## CdI2-type tin(IV) selenide, uniaxially strained by +1% along [11̄00]
revTPSS results
calculated electronic band gap: 0.3 eV
lab value: unstrained SnSe2 (1T layered hexagonal (trigonal), P-3m1): band gap 1.0 eV (optical absorption)

## Zr₂CaBaO₆ (Fm3̄m)
PBE results
calculated smallest valence-to-conduction band gap at the same k-point: 3.233 eV

## HfNF (F4̄3m)
LDA results
conduction-band effective mass: 0.98 m_e

## Zn₃CdS₃Te (P3m1)
r²SCAN results
remark: without LO-TO splitting
highest-frequency Γ mode without LO–TO splitting: 336 1/cm

## Hg₅S₃Se₂ (I4̄m2)
PBEsol results
VRH shear modulus G: 15.01 GPa
Young's modulus (Voigt–Reuss–Hill average): 41.36 GPa
elastic stiffness coefficient c11: 83.30 GPa
elastic stiffness coefficient c12: 35.94 GPa
elastic stiffness coefficient c13: 51.16 GPa
elastic stiffness coefficient c33: 66.13 GPa

## vacancy-ordered double perovskite rubidium hexachlorotellurate (Fm3̄m), (001) biaxial strain, ε = -1.2%
PBE results
V/N: 32 Å^3/atom
lab value: unstrained Rb2TeCl6 (Fm-3m): volume 29.77 Å³/atom (diffraction)

## SnGeBi₂Te₅ (P1), P1 ordering, 56% unlike pairs
PET-OMAD-S (machine-learned potential) results
bulk modulus: 31 GPa

## SnTiMg₂O₆ (R3), (101̄0) biaxial strain, ε = -2.4%
PBEsol results
conduction-band effective mass: 0.80 m_e